Computed values

According to RPBE, a (10-12)-oriented surface of hexagonal Laves phase ScOs2 has an adsorption energy of C by RPBE of 1.33 eV.
At the r2SCAN+rVV10 level, yttrium oxyfluoride (space group R-3m) shows a net magnetic moment of 0.00 μB per atom.
At the RPBE level, a (100)-oriented surface of NdRuSi2 (space group P2_1/m) (remark: on (100), nearest to Si) shows a barrier to splitting gaseous N2 in RPBE of 1.70 eV, a barrier to splitting adsorbed N2 in RPBE of 1.94 eV and a transition-state energy for splitting N2 in RPBE of 1.70 eV.
At the r2SCAN+rVV10 level, Li3HoCl6 (space group P321) shows a density of 3.17 g/cm³ and an energy above competing phases of 7 meV/atom.
At the r²SCAN level, U2Co2Ga10H (space group Cm) (spin-restricted) shows a formation energy of -0.26 eV per atom.
At the r²SCAN level, a (001)-oriented surface of LuFe2Si2 (space group I4/mmm) shows an adsorption energy of whole NH3 in r2SCAN of -1.09 eV.
As measured, NaH (Fm-3m) has a volume of 14.53 Å³/atom (diffraction). At the r²SCAN level, sodium hydride (space group P6_3/mmc) shows a volume of 13.9 Å³ per atom.
At the HSE06 level, Li2Zn3S4 (space group P-4m2) shows a computed band gap of 3.62 eV.
At the RPBE level, a (100)-oriented surface of Pd4InAl3 (space group P2_1) shows an adsorption energy of H by RPBE of 0.34 eV, an adsorption energy of CO by RPBE of -0.67 eV and an adsorption energy of H less that of CO by RPBE of 1.01 eV.
At the r²SCAN level, a (10-10)-oriented surface of TiRe4OsN2 (space group P-6m2) shows a surface energy of 3.24 J/m².
At the r²SCAN level, Zr2Pt2GaSb (space group P-4m2) shows a formation energy of -1.12 eV per atom.
According to r²SCAN, a (102)-oriented surface of NdCuOSe (space group P4/nmm) has a surface energy of 0.65 J/m².